According to PET-MAD-S 1.6 (machine-learned potential), NiAs-type ScTe in #194 (-1.5% [11-20] uniaxial strain) has an average volume per atom of 25.6 Å^3/atom. According to HSE06 hybrid DFT, CuAgSn2N2O2 in #6 has an average volume per atom of 17.5 Å^3/atom. According to r2SCAN meta-GGA, ordered CdS0.2Se0.6Te0.2 in #44 has an average volume per atom of 29.3 Å^3/atom. According to rev-vdW-DF2, ordered Ge0.5Sn0.5Se in #12 has an average volume per atom of 25.9 Å^3/atom. According to PET-OMat-S (machine-learned potential), Ca2Rh3Ni in R-3m (+1% uniaxial strain along [1-100]) has an average volume per atom of 17.4 Å^3/atom. According to r2SCAN meta-GGA, In4Bi3Sb in #215 has an average volume per atom of 37.7 Å^3/atom. At the DFT (PBEsol) level, Cs4Cu2AuAg in #25 shows an average volume per atom of 38.3 Å^3/atom. According to SG4, YScInN3 in #156 (under biaxial strain of -0.75% in the (10-10) plane) has an average volume per atom of 12.5 Å^3/atom. At the HSE06 hybrid DFT level, InNbO3 in #99 shows an average volume per atom of 16.6 Å^3/atom. At the DFT (PBEsol) level, BaPdLiIn in #160 shows an average volume per atom of 26.5 Å^3/atom. According to SevenNet-l3i5 (machine-learned potential), SrMn2Sb2 in P-3m1 (+2% biaxial strain in the (0001) plane) (remark: not the ground state; doubtful: it relaxed to a cell whose proportions differ from the given one's by over 8%) has an average volume per atom of 29.1 Å^3/atom. According to vdW-DF-cx, antifluorite Sr2Si has an average volume per atom of 36.0 Å^3/atom. As measured, Sr2Si (Pnma) has a volume of 33.35 Å³/atom (diffraction). According to DFT (PBEsol), Ag3Co in #139 (remark: not the ground state) has an average volume per atom of 15.3 Å^3/atom. At the DFT (PBEsol) level, Hf2InC in #166 shows an average volume per atom of 17.2 Å^3/atom. According to HSE06 hybrid DFT, ordered La3Sn0.5Si0.5C in #225 has an average volume per atom of 27.7 Å^3/atom. At the HSE06 hybrid DFT level, LaNiCuGa in #160 (-1.5% [1-100] uniaxial strain) shows an average volume per atom of 19.0 Å^3/atom. According to DFT-LDA, wurtzite MgSe in #186 (-0.75% [11-20] uniaxial strain) has an average volume per atom of 25.3 Å^3/atom. At the r2SCAN+rVV10 level, Ta10CoIr in C2/m shows an average volume per atom of 16.8 Å^3/atom. According to SOGGA11, In2TeMoO8 in #65 has an average volume per atom of 13.1 Å^3/atom. At the PET-OMAD-S (machine-learned potential) level, α-LiMgN in #216 shows an average volume per atom of 10.2 Å^3/atom. According to r2SCAN+rVV10, TiTaC2 in #160 has an average volume per atom of 10.9 Å^3/atom. According to r2SCAN+rVV10, MgMnNi4Au2N2 in #139 (remark: not the ground state) has an average volume per atom of 11.6 Å^3/atom. At the r2SCAN+rVV10 level, ordered Sn0.5Ge0.5S0.25Se0.75 in #6 (under biaxial strain of +3% in the (001) plane) shows an average volume per atom of 25.8 Å^3/atom. At the r2SCAN meta-GGA level, Be3Hg2ZnS6 in #156 (under biaxial strain of -3.6% in the (0001) plane) shows an average volume per atom of 17.7 Å^3/atom.